Computed values

At the revPBE+D3(BJ) level, rocksalt BaO (Fm-3m, No. 225) shows a hole mass (harmonic mean over directions) of 1.051 m_e, a shear modulus (Hill average) of 37.23 GPa, a Young's modulus (Hill average) of 94.96 GPa, an elastic constant C11 of 126.1 GPa and an elastic constant C12 of 42.66 GPa. Measurements on BaO (Fm-3m) find a shear modulus of 35.55 GPa (rock salt, single crystal, 298 K, Hill average from single-crystal constants, ultrasonic pulse), a C11 of 125.7 GPa (single crystal, 293 K, ultrasonic) and a C12 of 50 GPa (experimental value quoted from Madelung's handbook). At the GFN1-xTB (tight binding) level, WMoSe4 (P-6m2) shows a hole mass (harmonic mean over directions) of 0.675 m_e. At the DFT-PBE level, Ba<sub>3</sub>Zr<sub>2</sub>SnO<sub>9</sub> (Cmmm, No. 65) (under an applied pressure of 10 GPa) (remark: doubtful) shows a hole mass (harmonic mean over directions) of 1.177 m_e. According to DFT (LDA), In<sub>6</sub>ScBN<sub>8</sub> (P-42m, No. 111) (remark: doubtful) has a hole mass (harmonic mean over directions) of 1.415 m_e. According to revPBE, BaSrTi<sub>2</sub>O<sub>6</sub> (P4mm, No. 99) (under uniaxial strain of +0.8% in the [110] direction) (remark: doubtful) has a hole mass (harmonic mean over directions) of 1.176 m_e. According to DFT (LDA), Ga<sub>5</sub>Al<sub>3</sub>Se<sub>6</sub>S<sub>2</sub> (P3m1, No. 156) (+2% biaxial strain parallel to (0001), zero out-of-plane strain) has a hole mass (harmonic mean over directions) of 0.224 m_e. According to DFT (LDA), CaPbHf<sub>2</sub>O<sub>6</sub> (Amm2, No. 38) has a hole mass (harmonic mean over directions) of 0.610 m_e. At the MS2 level, zincblende TiC (remark: doubtful) shows a hole mass (harmonic mean over directions) of 0.865 m_e. At the DFT-PBE level, Y<sub>2</sub>ScTaO<sub>7</sub> (Cmmm, No. 65) (in the La<sub>2</sub>ScTaO<sub>7</sub> lattice) shows a hole mass (harmonic mean over directions) of 1.615 m_e. At the DFT-PBEsol level, anti-Ruddlesden–Popper Ca4As2O (I4/mmm) (+1% uniaxial strain along [001]) shows a hole mass (harmonic mean over directions) of 0.328 m_e, an energy relative to the unstrained cell of 0.650 meV/atom and a uniaxial stress, positive in tension of 1.019 GPa. At the DFT-r2SCAN level, ScBN<sub>2</sub> (R3m, No. 160) (remark: doubtful) shows a hole mass (harmonic mean over directions) of 0.723 m_e. According to DFT-r2SCAN, BiGa<sub>2</sub>N<sub>3</sub> (Cm, No. 8) has a hole mass (harmonic mean over directions) of 1.432 m_e.